First-principles data

TaBiO5 in P4/n / PBEsol / minimum optical phonon frequency ω_min at the Γ point (imaginary modes negative) 29.30 cm^-1
Ba2AuP in R-3m / PBEsol / minimum optical phonon frequency ω_min at the Γ point (imaginary modes negative) 57.45 cm^-1
rhombohedral BaTiO3 / PBEsol / minimum optical phonon frequency ω_min at the Γ point (imaginary modes negative) 164.1 cm^-1 / average κL at 300 K 6.428 W/mK / basal-plane (⊥ c) lattice thermal conductivity at T = 300 K 6.379 W/mK / c-axis lattice thermal conductivity at 300 K 6.527 W/mK / average lattice thermal conductivity of the isotopically pure crystal at 300 K 6.452 W/mK; vs experiment: BaTiO3 (P4mm): thermal conductivity = 6.2 W/(m K) (300 K), thermal conductivity = 5 W/(m K) (single crystal, in the basal plane, 300 K, steady state), thermal conductivity = 2.6 W/(m K) (single crystal, along c, 295 K, frequency-domain thermoreflectance)
Zn2Cu in P4/nmm, -2.4% (001) biaxial strain / PET-OMat-S (machine-learned potential) / minimum optical phonon frequency ω_min at the Γ point (imaginary modes negative) 58.47 cm^-1